First-principles data

brannerite-type V₂MgO₆ [C2/m, #12] by r²SCAN+rVV10 -> V/N 10.9 Å³ per atom; vs expt.: volume 11.28 Å³/atom (diffraction)
NiZr₃O [Cmcm, #63] by r²SCAN+rVV10 -> V/N 15.9 Å³ per atom
InYBa₂Se₅ [Cmc2₁, #36] by r²SCAN+rVV10 -> V/N 29.7 Å³ per atom; vs expt.: volume 29.37 Å³/atom (153 K, diffraction)
ZrSc₇B₁₆ [P6/mmm, #191] by DFT-r2SCAN -> V/N 10.1 Å³ per atom
MnCu₁₆Ca₁₅O₃₂ [I4/mmm, #139] by r²SCAN+U -> V/N 11.6 Å³ per atom
TaBiO₄ [Pnna, #52] by r²SCANh -> V/N 13.8 Å³ per atom; vs expt.: volume 13.72 Å³/atom (diffraction)
Cd₄LiTeSe₃ [R3m, #160], no spin by r²SCAN+rVV10 -> V/N 28.1 Å³ per atom
ZrNF [R-3m, #166] by DFT-r2SCAN -> V/N 11.8 Å³ per atom
B2 CdLa by DFT-r2SCAN -> V/N 30.4 Å³ per atom; vs expt.: volume 29.66 Å³/atom (diffraction)
Sc₆As₅S [C2/m, #12] by DFT-r2SCAN -> V/N 20.1 Å³ per atom
BiScO4 [I41md] by r²SCAN+rVV10 -> V/N 12.8 Å³ per atom
ordered EuIn₁.₅Al₀.₅ [P3m1, #156] by DFT-r2SCAN -> V/N 26.9 Å³ per atom
Pt₃Ac [Pm-3m, #221] by DFT-r2SCAN -> V/N 19.9 Å³ per atom
HgAs₂O₆ [P-31m, #162] by DFT-r2SCAN -> V/N 11.5 Å³ per atom; vs expt.: volume 11.28 Å³/atom (293 K, diffraction)
Sn₆Ru₃Ba [Cmcm, #63] by DFT-r2SCAN -> V/N 23.9 Å³ per atom
LaAg2Bi2 [P4/nmm] by r²SCAN+rVV10 -> V/N 27.2 Å³ per atom
TaLiSiO₅ [C2/c, #15] by DFT-r2SCAN -> V/N 11.9 Å³ per atom; vs expt.: TaLiSiO5 (P21/c): volume 11.91 Å³/atom (diffraction)
ThGe₂ [Cmmm, #65] by DFT-r2SCAN -> V/N 23.5 Å³ per atom
BaGeSi₃O₉ [P-6c2, #188] by DFT-r2SCAN -> V/N 12.9 Å³ per atom
AuN₅O₁₄ [P2₁/c, #14] by HSE06+D3 -> V/N 13.1 Å³ per atom; vs expt.: volume 13.02 Å³/atom (293 K, diffraction)
SnAuRbSe₃ [P4cc, #103] by r²SCAN+rVV10 -> V/N 30.0 Å³ per atom
VHfGe [I4/mmm, #139] by DFT-r2SCAN -> V/N 16.6 Å³ per atom
ZrTiC [Imma] by DFT-r2SCAN -> V/N 15.4 Å³ per atom
Pb3TiO5 [Pnma] by DFT-r2SCAN -> V/N 17.8 Å³ per atom
MgAlO₅P [P2₁/c, #14] by DFT-r2SCAN -> V/N 12.4 Å³ per atom
GaCu₂S₃ [Cc, #9] by DFT-r2SCAN -> V/N 18.2 Å³ per atom
ZnMgRb₂F₆ [Fm-3m, #225] by DFT-r2SCAN -> V/N 13.6 Å³ per atom
NaCaAlF6 [P-31c] by DFT-r2SCAN -> V/N 12.6 Å³ per atom; vs expt.: NaCaAlF6 (P321): volume 12.95 Å³/atom (diffraction)
AgCuIn2Te4 [I-42m] by r²SCAN+rVV10 -> V/N 31.5 Å³ per atom
Al₆WGe [Pm-3, #200] by DFT-r2SCAN -> V/N 15.6 Å³ per atom
CsIrP [P4/nmm] by vdW-DF3-opt2 -> V/N 30.6 Å³ per atom
Pb27CoSn8Te36 [Pm] by r²SCAN+rVV10 -> V/N 33.6 Å³ per atom